DFT results

compound; symmetry; case; lab value; functional; remark; result
Ni6Ga4AlSi; I4/mmm; -; -; r2SCAN meta-GGA; -; density of states within about 0.4 eV of the Fermi level 0.380 states/eV per atom
orthorhombic RuW3; Immm; -; -; optPBE-vdW; -; formation energy 0.15 eV per atom
YZrN2; C2/m; -; -; PET-OMAD-S (machine-learned potential); -; volume 12.8 Å³ per atom
orthorhombic ZrGe2C3; Imm2; -; -; GW (G₀W₀@r2SCAN); -; computed smallest direct gap 1.289 eV
orthorhombic Al4N3P; Pmm2; -; -; DFT (PBEsol); -; bulk modulus 153 GPa
tetragonal RuIrSr4; P4/mmm; -; -; r2SCAN meta-GGA; -; "density 5.674 g/cm³; mean distance to the nearest neighbour 3.126 Å; mean distance from Ir to its 8 nearest neighbours 3.125 Å; mean distance from Ru to its 8 nearest neighbours 3.130 Å"
monoclinic ScYSrTe4; P2/m; under biaxial strain of +2.4% in the (001) plane; -; r2SCAN+rVV10+SOC; -; computed band gap 0.82 eV
orthorhombic CBrN; Pmmn; under 8 GPa; CBrN (Pmmn) at ambient pressure: highest zone-centre phonon = 2190 cm⁻¹ (polycrystal, 78 K, Raman); HSE06+D3; without LO-TO splitting; highest zone-center phonon 2354 cm⁻¹
cubic FeSc; Pm-3m; -; -; DFT-LDA; -; volume 14.0 Å³ per atom
orthorhombic V5TaSe4; Cmmm; -; -; rVV10; -; formation energy -0.44 eV per atom
rhombohedral Ga4CdP4Se; R3m; uniaxial strain ε = -1% along [0001]; -; r2SCAN+SOC; -; "energy relative to the unstrained cell 1.050 meV/atom; uniaxial stress, positive in tension -1.550 GPa"
Mn8B3C; P422; -; -; DFT-LDA; -; density of states within about 0.4 eV of the Fermi level 1.052 states/eV per atom